{"compound": "intermetallic CaRhGa4", "space_group": "Pmma", "method": "r2SCAN meta-GGA", "bulk modulus [GPa]": 84}
{"compound": "intermetallic Y2Co", "space_group": "C2/m", "method": "r2SCAN meta-GGA", "bulk modulus [GPa]": 49}
{"compound": "C4H6ON2S2", "space_group": "P-1", "method": "r²SCAN+rVV10", "bulk modulus [GPa]": 12}
{"compound": "intermetallic MgZr4Pd", "space_group": "P4/mmm", "method": "r2SCAN meta-GGA", "bulk modulus [GPa]": 83}
{"compound": "hexagonal bismuth orthophosphate", "space_group": "P3121", "method": "r2SCAN meta-GGA", "bulk modulus [GPa]": 64, "experimental value": "BiPO4 (P21/c): bulk modulus = 117 GPa (high-pressure powder X-ray diffraction)"}
{"compound": "tetragonal barium tin tetrafluoride", "method": "r²SCAN+rVV10", "bulk modulus [GPa]": 36}
{"compound": "intermetallic Pt2Ag3Au", "space_group": "P-3m1", "method": "r2SCAN meta-GGA", "bulk modulus [GPa]": 162}
{"compound": "intermetallic MoPd3", "space_group": "R-3m", "method": "r2SCAN meta-GGA", "bulk modulus [GPa]": 207}
{"compound": "CaPdGe2", "space_group": "Cmcm", "method": "r2SCAN meta-GGA", "bulk modulus [GPa]": 80}
{"compound": "intermetallic ScW2Mn9", "space_group": "C2", "method": "r2SCAN meta-GGA", "bulk modulus [GPa]": 91}
{"compound": "barium neodymium manganese oxide (BaNdMn2O5)", "space_group": "P4/mmm", "method": "r²SCAN+U", "bulk modulus [GPa]": 132}
{"compound": "Sc6As3P2Se", "space_group": "C2/m", "method": "r2SCAN meta-GGA", "bulk modulus [GPa]": 95}
{"compound": "intermetallic CaLaPdGa", "space_group": "Amm2", "method": "r2SCAN meta-GGA", "bulk modulus [GPa]": 51}
{"compound": "La2PtSi3", "space_group": "P6/mmm", "method": "r2SCAN meta-GGA", "bulk modulus [GPa]": 103}
{"compound": "dysprosium manganese boride (DyMnB4)", "space_group": "Pbam", "method": "r2SCAN meta-GGA", "bulk modulus [GPa]": 194}
{"compound": "nickel rhodium silicide (Ni3RhSi4)", "space_group": "Pm", "method": "r2SCAN meta-GGA", "bulk modulus [GPa]": 189}
{"compound": "LaCu2Ga", "space_group": "R-3m", "method": "r2SCAN meta-GGA", "bulk modulus [GPa]": 80}
{"compound": "magnesium ruthenium germanide (Mg2Ru2Ge)", "space_group": "P4/mbm", "method": "r2SCAN meta-GGA", "bulk modulus [GPa]": 124}
{"compound": "TiSnAs", "space_group": "P4/nmm", "method": "r2SCAN meta-GGA", "bulk modulus [GPa]": 63}
{"compound": "calcium platinum gold germanide (CaPtAuGe2)", "space_group": "P4/nmm", "method": "r2SCAN meta-GGA", "bulk modulus [GPa]": 105}
{"compound": "TaCoIrZn", "space_group": "F-43m", "method": "r2SCAN meta-GGA", "bulk modulus [GPa]": 231}
{"compound": "tantalum tungsten germanide (Ta2WGe6)", "space_group": "C222", "method": "r2SCAN meta-GGA", "bulk modulus [GPa]": 171}
{"compound": "V5O12", "space_group": "P21/c", "method": "r²SCAN+U", "bulk modulus [GPa]": 48}
{"compound": "Cu2Te2O5Br2", "space_group": "P-4", "method": "r2SCAN meta-GGA", "bulk modulus [GPa]": 32}